rocksalt EuTe (Fm-3m) was studied in PBE+D3, where its bulk modulus equals 38 GPa. Experimentally, it has a bulk modulus of 35.7 GPa (77.6 K).

hexagonal La2O3 (P-3m1) was studied in PBE, Reuss's bound, as under hydrostatic pressure, where its bulk modulus equals 109 GPa. Experimentally, La2O3 (P-3m1) has a bulk modulus of 113 GPa (A-type hexagonal).

B20 CoSi (P213) was studied in PBEsol, where its bulk modulus equals 242 GPa. Experimentally, it has a bulk modulus of 207 GPa.

monoclinic H2Mg7O16Si4 (C2) was studied in BEEF-vdW, where its bulk modulus equals 128 GPa. Experimentally, Mg1.75SiH0.5O4 (alloy, hydrous wadsleyite, Imma) has a bulk modulus of 153 GPa (single crystal, 298 K, K0' fixed at 4, X-ray diffraction).

Within r2SCAN+rVV10, orthorhombic CaZn2 (Imma) is found to have a bulk modulus of 52 GPa.

Ca3Cr2Si3O12 (Ia-3d) was studied in optB86b-vdW, where its bulk modulus equals 154 GPa. Experimentally, it has a bulk modulus of 165.2 GPa (uvarovite).

Within HSE06+D3, cubic Mg2Sn is found to have a bulk modulus of 51 GPa. Measurements on it find a bulk modulus of 41.66 GPa (298 K, adiabatic).

rocksalt SY (Fm-3m) was studied in r2SCAN+D3, where its bulk modulus equals 104 GPa. As measured, it has a bulk modulus of 93 GPa (powder, high-pressure energy-dispersive XRD).

fcc Rh was studied in r2SCAN0, where its bulk modulus equals 310 GPa. In experiments on it, the bulk modulus is 282 GPa (fcc).

Within BLYP, Reuss's bound, as under hydrostatic pressure, calcite (CCaO3) is found to have a bulk modulus of 68 GPa. Experiment gives CCaO3 (R-3c) a bulk modulus of 73.3 GPa (calcite, single crystal, 298 K, adiabatic).

hexagonal Si3Ti5 was studied in PBEsol, where its bulk modulus equals 150 GPa. When Si3Ti5 (P63/mcm) is measured, the bulk modulus is 140 GPa (single crystal, Hill average of elastic constants measured by resonance).

dolomite CaMg(CO3)2 (R-3) was studied in LAK, where its bulk modulus equals 104 GPa. Experimentally, it has a bulk modulus of 94.9 GPa (dolomite, single crystal, 298 K, adiabatic).

cubic BiGdPd (F-43m) was studied in rev-vdW-DF2, where its bulk modulus equals 80 GPa.

Within BEEF-vdW, pyrite-type MnS2 is found to have a bulk modulus of 55 GPa. Experiment gives it a bulk modulus of 65.9 GPa (pyrite, powder, 300 K, synchrotron XRD in diamond anvil cell).

NaCl-type LaTe was studied in AM05, where its bulk modulus equals 60 GPa. Experimentally, LaTe (Fm-3m) has a bulk modulus of 55 GPa.

karrooite (MgTi2O5) (Cmcm) was studied in vdW-DF2, where its bulk modulus equals 152 GPa. Experimentally, MgTi2O5 (Cmcm) has a bulk modulus of 158 GPa (karrooite (pseudobrookite type), disordered cations, K' fixed at 4, high-pressure X-ray diffraction).

AlB2-type TiB2 (P6/mmm) was studied in vdW-DF3-opt2, where its bulk modulus equals 260 GPa. Experimentally, it has a bulk modulus of 260 GPa (powder, high-pressure X-ray diffraction).

Within MS2, AlB2-type B2Hf is found to have a bulk modulus of 268 GPa. When it is measured, the bulk modulus is 282 GPa (powder, radial X-ray diffraction under pressure).

Within rVV10, rocksalt BrK (Fm-3m) is found to have a bulk modulus of 18 GPa. In the lab, BrK (Fm-3m) shows a bulk modulus of 14.8 GPa.

tetragonal DyO4V (I41/amd) was studied in PBE0, where its bulk modulus equals 141 GPa. In experiments on it, the bulk modulus is 140 GPa (from the elastic constants).

geikielite (MgTiO3) (R-3) was studied in optB86b-vdW, under hydrostatic pressure, where its bulk modulus equals 168 GPa. In experiments on it, the bulk modulus is 161 GPa (single crystal, high-pressure single-crystal X-ray diffraction).

Within LAK, chalcopyrite CuInTe2 is found to have a bulk modulus of 43 GPa. When CuInTe2 (I-42d) is measured, the bulk modulus is 45.4 GPa (chalcopyrite).

CeRu2Si2 (I4/mmm) was studied in PBEsol, Reuss's bound at 300 K, on the crystal relaxed again in that, where its bulk modulus equals 153 GPa.

monoclinic As2Te3 was studied in MS2, where its bulk modulus equals 23 GPa. Experiment gives it a bulk modulus of 24 GPa (powder, high-pressure X-ray diffraction).